DFT-PBEsol gives Mn₃Nb₂V (I4/mmm) (with the lattice vectors of TaNb₂Mn₃) a density of states within about 0.4 eV of the Fermi level of 0.605 states/eV per atom.
HSE06+D3(BJ) gives C₁₀H₈BrSb₃O₂ (P2₁/m) a calculated smallest direct gap of 0.867 eV and a hole mass (harmonic mean over directions) of 0.666 m_e.
DFT-r2SCAN predicts that In₃Rh (Cmcm) has a volume of 20.8 Å³/atom.
SevenNet-l3i5 (machine-learned potential) gives TiN (P-6m2) a volume of 9.9 Å³/atom. Measurements on TiN (Fm-3m) find a volume of 9.49 Å³/atom (diffraction).
DFT (LDA) predicts that ThCr2Si2-type BaPd2As2 (I4/mmm) has a density of states within about 0.2 eV of the Fermi level of 0.432 states/eV per atom.
DFT (LDA) predicts that Fe3Ni5 (P4/mmm) (at 9 GPa) has a density of states within about 0.2 eV of the Fermi level of 0.836 states/eV per atom, a spin polarisation near the Fermi level of -39.55 % and a largest spin moment on one atom of 2.453 μB.
optB86b-vdW+U gives chalcopyrite copper aluminum diselenide ((100) biaxial strain, ε = +1.5%) a hole mass (harmonic mean over directions) of 0.392 m_e.
DFT-HSE06 predicts that Ba₂LaO₆Ta (C2/m) (+1% [100] uniaxial strain, lateral dimensions fixed) has a calculated band gap of 5.08 eV.
MS-PBEl predicts that Sn5SiC4 (R3m) (at 2 GPa) (remark: doubtful: the k-mesh, or the interpolation on it, may be too coarse) has a density of states within about 0.2 eV of the Fermi level of 0.360 states/eV per atom.
DFT-r2SCAN gives Ag₂HgSSnTe₃ (Cm) ((010) biaxial strain, ε = -1.6%) a longest distance from S to its first shell of neighbours of 2.744 Å and a strain normal to the (010) plane of 1.469 %.
DFT-HSE06 predicts that strontium metaniobate (P3̄1m) ((0001) biaxial strain, ε = -2.4%) has a calculated smallest direct gap of 5.467 eV and a mean in-plane stress, positive in tension of -8.183 GPa. Experimentally, unstrained SrNb2O6 (P21/c) has a band gap of 4.18 eV (powder, UV-vis diffuse reflectance absorption edge).
DFT-r2SCAN gives ZrNbSi2Bi2 (P4mm) (+2.4% uniaxial strain along [001]) a volume of 20.8 Å³/atom.